First-principles data

Formula  Space group  Functional  Remark  Computed band gap [eV]  measured
sanbornite (BaSi2O5)  -  HSE06  -  6.60  -
K2CeThSe4  P2/m  HSE06  -  0.00  -
monoclinic Li1 S2 Tl3  C2/m, monoclinic  HSE06  -  1.51  -
orthorhombic ordered SnSe0.25S0.75  Pmn2_1, orthorhombic  HSE06  -  0.77  SnSe0.25S0.75 (alloy, orthorhombic, Pnma): smallest direct gap 1.2 eV (film, UV-Vis transmission)
triclinic Cu3 K2 O12 Se4  P-1, triclinic  HSE06  -  3.59  -
orthorhombic As1 Br1 Hg2  Pmma, orthorhombic  HSE06  -  1.09  -
trigonal Br6 Cs1 Dy1 Sn1  P312, trigonal  HSE06  4f levels left out  4.18  -
monoclinic Bi1 Hg1 I1  C2/m, monoclinic  HSE06  -  0.82  -